- Cr1 Rh4 (No. 87), -1% (001) biaxial strain: r2SCAN meta-GGA lattice parameter along the a axis 5.935 Å, cell parameter along the c axis 3.847 Å, volumetric mass density 11.37 g cm⁻³, average distance from each atom to its closest neighbor 2.640 Å, d$_{min}$(Cr–first shell) 2.640 Å, longest Cr–X distance (X = first-shell neighbor) 2.691 Å
- β-InSe (No. 194): evGW@r2SCAN computed minimum direct band gap 1.559 eV [experimental value: band gap = 1.34 eV (single crystal, 17 K, optical absorption edge)]
- Hf4 La1 O14 Y3 (No. 166), -1% (0001) biaxial strain: HSE06 hybrid DFT computed VBM–CBM gap 5.20 eV
- LaPtAlO6 (P312), -2% biaxial strain in the (10-10) plane: r2SCAN meta-GGA average DOS within approximately ±0.2 eV of the Fermi level 0.870 states/eV per atom, E$_{strain}$ 7.205 meV/atom, avg. in-plane stress (+ = tension) -4.343 GPa